Calculations on K2NiO2 (I4/mmm) ((001)-plane biaxial strain: -1.2%) with TASK yield a net spin moment of 0.4 μB/atom. Calculations on RhCoAl2 (P4/mmm) with MACE-MPA-0 (machine-learned potential) yield a lowest q = 0 optical phonon frequency ν_opt (minus sign if imaginary) of 143.9 cm-1. Calculations on calcium fluoride (Fm-3m) with GW (G0W0 from PBE) yield a calculated minimum direct band gap of 11.01 eV. When it is measured, the smallest direct gap is 12.1 eV (far-UV reflectance). Calculations on KLaTi2O6 (P4/mmm) ((100)-plane biaxial strain: +1.5%) with PET-OMat-S (machine-learned potential) yield a volume of 12 Å³ per atom.